Computed values

orthorhombic CuScCl4 (Cmcm, No. 63) by the Bethe-Salpeter equation (on r²SCAN's bands) => Bethe-Salpeter binding energy Eb of the first singlet exciton 0.589 eV, splitting between the lowest singlet and the lowest bright exciton 129 meV, total oscillator strength of the lowest bright exciton 0.16 per nm³, oscillator strength of the first bright exciton along its strongest polarization direction 0.5 per nm³, singlet–triplet energy gap ΔEST 3.2 meV
A15 Mo3Be by r²SCAN+rVV10 => formation enthalpy 0.01 eV/atom
cubic Tl2PdCl6 (Fm-3m, No. 225) by HSE06 => computed minimum direct energy gap 1.71 eV
cubic PdTe (Fm-3m, No. 225), wavelength: 633, thickness: 10 by PBEsol => C* value in CIELAB colour space 35, α_sol (flat surface) 20 %, luminous transmittance in daylight (10 nm film) 58 %, width of the spectral range with hyperbolic behavior 0.00 eV, polarization contrast in reflectance at 633 nm 0 points
monoclinic K4AuBi3 (C2, No. 5), without spin polarization by r²SCAN+rVV10 => formation enthalpy -0.44 eV/atom
CsCo2TaSe6 (Cm), no spin by r2SCAN => crystal density 5.41 g/cm³, energy of cohesion 4.06 eV/atom
cubic LiBaCl3 (Pm-3m, No. 221) by r²SCAN+rVV10 => crystal density 3.70 g/cm³, ΔE vs. competing phases 45 meV per atom, energy of cohesion 4.18 eV/atom
Pb2ZrTiO6 (P4mm) by r²SCAN+rVV10 => crystal density 7.95 g/cm³, ΔE vs. competing phases 18 meV per atom, energy of cohesion 6.10 eV/atom
monoclinic Tl2Cu2ZrS4 (C2/m, No. 12), temperature: 300 by r2SCAN => highest principal lattice thermal conductivity (LTC) at 300 K from an r2SCAN phonon BTE calculation 1.41 W/m·K, lattice thermal conductivity along the least conductive direction at 300 K (BTE, r2SCAN) 0.44 W/m·K, ratio of κL in the most conductive direction to that in the least conductive at 300 K (Boltzmann transport, r²SCAN) 3.19, isotropic average of the lattice thermal conductivity tensor at 300 K without isotopic disorder (phonon Boltzmann equation, r2SCAN meta-GGA) 0.88 W/m·K, mean relative phonon linewidth at 300 K (r2SCAN) 5.6 %, off-diagonal share of κ_lat at 300 K with the r2SCAN meta-GGA 21 %
cubic Li2PdP (F-43m, No. 216) by PBEsol with the coupling to phonons => γ 5.75 mJ/(mol K²)
cubic Au3TaTe4 (P-43m, No. 215), temperature: 300, bands: hse06, doping: 19 by Boltzmann transport at a constant relaxation time (r²SCAN's bands fitted to HSE06's, with spin-orbit coupling) => thermopower at n = 10¹⁹ cm⁻³ and T = 300 K within the constant scattering time approximation -539 uV/K, electron inertial (conductivity) effective mass at 300 K for n = 10¹⁹ cm⁻³ 2.64 m_e, electron Fermi-surface complexity factor (carrier density 10¹⁹ cm⁻³, T = 300 K) 4.0, power factor S²σ at optimal electron doping at 300 K for a relaxation time of 10 fs 23.1 μW/(cm K²), doping-optimised n-type power factor along the most favourable axis at 300 K for a 10 fs scattering time 23.1 μW/(cm K²), peak σS² along the most favorable axis relative to σS² along the least favorable axis at equal n-type doping (300 K) 1.0
cubic perovskite BaNbO3 (Pm-3m) by PBEsol => bulk resistivity at room temperature 8.5 uOhm cm
monoclinic NaSbS2O8 (C2, No. 5) by a learned potential, on a structure that the potential relaxed and DFT didn't => equilibrium volume V0 from ML force field relaxation only (no DFT relaxation) 13.56 A^3/atom, formation energy from a machine-learning potential on its own relaxed structure without DFT relaxation -1.638 eV/atom, MLIP energy above competing phases (MLIP-relaxed structure, no DFT relaxation) 27 meV per atom
RbMg2Ta3O10 (P4/mmm) by a calculation of effective masses (r²SCAN on HSE06's structure, without spin-orbit coupling) => vertical energy spacing from the valence band edge to the next band below 0.18 eV, minimum interband spacing to the next-higher band over near-edge electron states 0.00 eV, minimum VB1–VB2 splitting over states near the VBM 0.08 eV
tetragonal ZrGeO4 (I4_1/a, No. 88) by DD-r²SCANH with spin-orbit coupling => computed band gap 6.68 eV
orthorhombic LiAgHgI4 (P222, No. 16) by TASK => computed Eg,dir^TASK − Eg,fund^TASK 0.07 eV
orthorhombic Cs2Se3 (Cmc2_1, No. 36) by r²SCAN+rVV10 => V/N 37.0 A^3/atom [expt.: volume 37.86 Å³/atom (diffraction)]
monoclinic Li2Ni3O5 (C2/m, No. 12) by r²SCAN+U => crystal density 5.33 g/cm³, ΔE vs. competing phases 30 meV per atom, density of states at the Fermi energy 0.18 per eV per atom
Li4MgSb (P6/mmm) by PBEsol => magnetization M 0.00 Bohr magnetons per atom
Hf4Al3 (P6/mmm) by phonons alone in r²SCAN, at 300 K => electron MFP at 300 K from r²SCAN 12.1 nm
tetragonal ZrSnTe (P4/nmm, No. 129), wavelength: 633, thickness: 10 by r²SCAN+rVV10 => lowest of the three principal plasma energies 0.84 eV, reflectivity at 633 nm 48 %, localised surface plasmon Q factor (−ε1/ε2) for 633 nm light 0.00, L* 75, red–green coordinate a* 1, CIELAB b* 0.00
tetragonal HgWO4 (I4_1/a, No. 88) by r²SCAN+rVV10 => magnetization M 0.00 Bohr magnetons per atom
orthorhombic CsAgBr2 (Cmcm, No. 63) by r²SCAN+rVV10 => V/N 33.0 A^3/atom [expt.: volume 33.86 Å³/atom (diffraction)]
trigonal Zn5Sb2Br4 (P31m, No. 157) by HSE06 => computed band gap 1.83 eV